Computed values

antifluorite Li2Se
functional: LDA
computed band gap: 2.74 eV

tetragonal La2O2Te (space group I4/mmm), +3% biaxial strain parallel to (001)
functional: PBEsol
lattice constant a: 4.204 Å
lattice constant c: 12.63 Å
density: 6.505 g/cm³
mean distance to the nearest neighbour: 2.628 Å
shortest distance from La to its first shell of neighbours: 2.385 Å
longest distance from La to its first shell of neighbours: 2.385 Å
expt.: unstrained La2O2Te (I4/mmm): a = 4.119, c = 13.085 Å (powder X-ray diffraction)

rutile GeO2 (space group P42/mnm), at 8 GPa
functional: PBE
hole mass (harmonic mean over directions): 1.290 m_e

tetragonal Ti2Cd (space group I4/mmm), (001)-plane biaxial strain: +1.6%, cell clamped out of plane
functional: PBEsol
mean distance to the nearest neighbour: 2.824 Å
shortest distance from Ti to its first shell of neighbours: 2.804 Å
longest distance from Ti to its first shell of neighbours: 3.108 Å

RuC2 (space group Pmmn)
functional: r²SCAN
computed band gap: 0.00 eV

Heusler NbRu2Al
functional: PET-OMAD-S (machine-learned potential)
longitudinal speed of sound in a polycrystal: 6.532 km/s
transverse speed of sound in a polycrystal: 3.674 km/s
elastic Debye temperature: 500.9 K

tetragonal LaRhGe3 (space group I4mm)
functional: PBE
computed band gap: 0.00 eV
expt.: band gap 0 eV (a metal, no gap)

rock-salt BaTe (space group Fm-3m)
functional: PBEsol
computed band gap: 1.41 eV

rhombohedral ZnGeN2 (space group R-3m)
functional: PBE+D3(BJ)
energy of formation: -0.06 eV per atom

trigonal GaAlPSb (space group P3m1)
functional: PBEsol
energy of formation: -0.24 eV per atom

diamond cubic Si
functional: PBE
shear modulus (Hill average): 62.47 GPa
Young's modulus (Hill average): 151.8 GPa
elastic constant C11: 152.9 GPa
elastic constant C12: 56.55 GPa
elastic constant C44: 74.32 GPa
expt.: shear modulus 66.7 GPa (298 K, Voigt-Reuss-Hill average), Young's modulus 169 GPa (diamond, 298 K, in the (111) plane), C11 167 GPa, C12 63.9 GPa (diamond, single crystal, pure), C44 80 GPa (cubic)

cubic Zn3CdTe4 (space group P-43m)
functional: PET-OMAD-S (machine-learned potential)
bulk modulus: 47 GPa